Computed values

Calculations on cesium hexachlorotitanate in #225 with DFT (r2SCAN) yield a compression modulus of 12 GPa.

Calculations on Ga5P3As2 in R3m with DFT-PBE yield a compression modulus of 70 GPa.

With GFN1-xTB (tight binding), we obtain for TaW2MoSe8 in Pmm2 a compression modulus of 54 GPa.

Calculations on CSi7 in #25 with GFN1-xTB (tight binding) yield a compression modulus of 102 GPa.

Calculations on In2GaAs3 in Cm with MACE-MPA-0 (machine-learned potential) yield a compression modulus of 54 GPa.

Calculations on ReMoO6 in P4mm with PET-OMAD-S (machine-learned potential) yield a compression modulus of 223 GPa.

Calculations on CsCl-type AlRu (using the TiRu cell parameters) with DFT-PBEsol yield a compression modulus of 162 GPa. As measured, unstrained AlRu (Pm-3m) has a bulk modulus of 208 GPa.

Calculations on In2GaPAs2 in #44 with PET-OMat-S (machine-learned potential) yield a compression modulus of 54 GPa.

Calculations on AlBN2 in #156 with MACE-MPA-0 (machine-learned potential) yield a compression modulus of 226 GPa.

Calculations on indium(III) sulfide in #166 (using the Sb2S3 cell parameters) with SevenNet-l3i5+D3(BJ) (machine-learned potential) yield a compression modulus of 30 GPa. In the lab, unstrained In2S3 (I41/amd) shows a bulk modulus of 57 GPa (powder, 300 K, synchrotron X-ray diffraction in a diamond anvil cell).

With PET-MAD-S 1.6 (machine-learned potential), we obtain for B1 cadmium telluride a compression modulus of 50 GPa. As measured, it has a bulk modulus of 68.7 GPa (6-coordinate, high-pressure phase).

Calculations on Hf3S4Se2 in #164 with PBE+D3(BJ) yield a compression modulus of 38 GPa.

With PET-OMAD-S (machine-learned potential), we obtain for Ti4V3N7 in #12 a compression modulus of 273 GPa.

Calculations on Ti2N2O in #139 with DFT-PBEsol yield a compression modulus of 179 GPa.

Calculations on SnGeO4 in #65 with DFT (r2SCAN) yield a compression modulus of 230 GPa.

Calculations on B2 WMo in Pm-3m with EAM (force field) yield a compression modulus of 295 GPa.